First-principles data

RbClF (I4/mmm, #139) by DFT (LDA) → volume 22.6 Å³ per atom
RuRh4Al5 (P4/mmm, #123) by DFT-PBEsol → volume 13.1 Å³ per atom
Zr2AuZn (P4mm) by AM05 → volume 18.8 Å³ per atom
CoZn (Pm-3m, #221) by optPBE-vdW (remark: without LO-TO splitting) → highest zone-center phonon 248 cm⁻¹
Na2KPdCl5F (Cm, #8) by r2SCAN+SOC → formation energy -1.60 eV per atom
BiSb (R3m, #160) by SevenNet-0 (machine-learned potential) → volume 34.1 Å³ per atom
In3AlAs3Sb (Pm) by DFT-PBEsol → bulk modulus 55 GPa
AgInTe2 (I-42d), +1.5% uniaxial strain along [110] by PBEsol+D3(BJ) → volume 31.9 Å³ per atom; vs measured: unstrained AgInTe2 (I-42d): volume 33.02 Å³/atom (diffraction)